Simulation summary

r²SCAN gives the CoSn₄ (110) surface (space group Ccce) (8.2 Å film) a work function of 4.4 eV.

HSE gives the (10-10) surface of TaCrGe (space group P-62m) (5.8 Å film) a DOS within ~0.2 eV of EF of 0.376 states/eV per atom, a spin polarization around the Fermi energy of -53.80 % and a maximum spin magnetic moment on a single atom of 3.061 μ_B.

r2SCAN+SOC predicts that the Cs₂Al₂P₂S (010) surface (space group C2/m) (5.9 Å film) has an ionization potential (IP) of 3.8 eV.

r2SCAN+rVV10 gives the Ta₄CoAl (101) surface (space group P4/mcc) (7.8 Å film) a DOS within ~0.2 eV of EF of 0.926 states/eV per atom.

r²SCAN predicts that a neutral O vacancy (site 2 of 4) in MgCu2P2O8 (space group C2) (52-atom cell, from the pure elements) has an energy of formation of 4.1 eV.

GGA-PBEsol gives the Ba₂Ag₃In₆ (10-10) surface (space group P-62m) (7.4 Å film) (remark: doubtful) a DOS within ~0.2 eV of EF of 0.396 states/eV per atom.

r²SCAN predicts that the (101) surface of Rh4Pt5Zn (space group P4/mmm) (10.8 Å film) has a work function of 4.8 eV.

HISS predicts that a sheet of orthorhombic SiP2 (space group Pnma) (2 layers) has an ionization potential (IP) of 6.3 eV.

HSEsol gives the Nb₅Al (010) surface (space group Cmmm) (6.8 Å film) a theoretical bandgap energy of 0.0 eV.

GGA-PBEsol predicts that ScZrSnC (space group P63mc) (remark: without LO-TO splitting) has a highest optical phonon frequency at Γ of 531 cm^-1.

r²SCAN predicts that a neutral native Ti interstitial in TiPt₅P (space group P4/mmm) (28-atom cell) has a maximum host-atom displacement of 0.104 Å.

r²SCAN gives Bi substituting for Ru in RuN2 (space group Pnnm) (1 in 8) a unit cell dimension a of 4.070 Å, a lattice parameter b of 4.934 Å, a c-axis length of 2.838 Å, a ⟨dNN⟩ (dopant site, 6-fold coordination) of 2.284 Å and an atomic volume change ΔΩ/Ω0 of 5.786 %.

r2SCAN+SOC predicts that the SrPt₂In₃ (110) surface (space group Cmcm) (20.2 Å film) (remark: doubtful) has a DOS within ~0.2 eV of EF of 0.380 states/eV per atom.

MEAM (force field) predicts that Mn₃Co (space group P4/mmm) has a single-crystal elastic constant C11 of 158.6 GPa, a single-crystal elastic constant C12 of 161.6 GPa, a single-crystal elastic constant C13 of 143.7 GPa, a single-crystal elastic constant C33 of 173.5 GPa and a single-crystal elastic constant C44 of 84.39 GPa.

SCAN+rVV10 predicts that CaFeSn₃ (space group I4mm) (remark: doubtful: it includes the strain energy of another functional's geometry) has a formation enthalpy of -0.2 eV per atom.

r2SCAN+SOC gives Ta₃Pd (space group Cmmm) a formation enthalpy of -0.2 eV per atom.

GGA-PBEsol gives Mn substituting for Rh in RhBiS₂ (space group R-3m) (25% Mn) (remark: doubtful) a net μ_spin per cell of 2.437 μ_B.

r²SCAN gives the inverse perovskite Ba₃SiO (001) surface (7.4 Å film) a CBM depth below vacuum of 1.5 eV.

GGA-PBEsol predicts that Ti2NiAl (space group I4/mmm) has a single-crystal elastic constant C33 of 165.0 GPa, a single-crystal elastic constant C44 of 102.0 GPa, an isotropic Poisson ratio (VRH) of 0.298, a polycrystalline longitudinal sound velocity of 6.481 km/s, a transverse acoustic velocity vT in polycrystalline form of 3.476 km/s and a Debye temperature from elastic wave velocities of 477.1 K.

r²SCAN predicts that In3Ga4AlAs8 (space group Amm2) has a theoretical largest spacing between adjacent energy levels near the Fermi level of 0.608 eV and a theoretical ε(lowest unoccupied) − ε(highest occupied) of 0.608 eV.

r²SCAN predicts that a neutral vacancy on the Al sublattice (site 1 of 2) in ordered Sc₀.₂Al₀.₈N (space group I-4m2) (50-atom cell) has a net μ_spin per cell of 3 μ_B and a maximum spin magnetic moment on a single atom of 0.626 μ_B.

AM05 gives spinel Sn₃N₄ (space group Fd-3m) a me* of 0.10 m0.

GGA-PBEsol predicts that ordered YSc₂Al₁.₅In₀.₅N₅ (space group C2/m) (remark: doubtful) has a me* of 0.45 m0.

WC gives Pb2SeTe (space group Pmn21) a theoretical bandgap energy of 0.5 eV. Experiment gives PbSe0.5Te0.5 (alloy, Fm-3m) a band gap of 0.3 eV (300 K, optical gap).

PBEsol+DMFT predicts that Nb₂RuSi₂ (space group P4/mbm) has a theoretical bandgap energy of 0.0 eV.

rVV10 predicts that a sheet of HgPF6Br (space group P1) (1 layer) has a theoretical minimum vertical band gap of 2.388 eV.

r2SCAN+rVV10 gives Mg substituting for Sc (site 2 of 2) in Sc₂PbZrO₆ (space group R3) (1 in 8) (remark: doubtful: the moment doesn't fit the electron count, so bands are partly filled on this k-mesh) a net μ_spin per cell of 0.520 μ_B and a maximum spin magnetic moment on a single atom of 0.037 μ_B.

MACE-MPA-0 (machine-learned potential) predicts that KPtO6I (space group P312) (remark: without LO-TO splitting) has a highest optical phonon frequency at Γ of 586 cm^-1.

r²SCAN predicts that a neutral Ru interstitial in La8RuIrPt2 (space group P2/m) (24-atom cell) has a DOS within ~0.4 eV of EF of 0.841 states/eV per atom.

GGA-PBEsol predicts that the Rb₂VF₂Cl₄ (110) surface (space group C2/m) (5.6 Å film) has a maximum spin magnetic moment on a single atom of 0.765 μ_B.

r²SCAN gives a neutral vacancy on the Te sublattice in CuAlSeTe (space group I2₁2₁2₁) (32-atom cell, from the pure elements) an energy of formation of 3.1 eV.

DFT-LDA gives the Ti₃C₂N (010) surface (space group Immm) (4.3 Å film) a DOS within ~0.2 eV of EF of 0.342 states/eV per atom.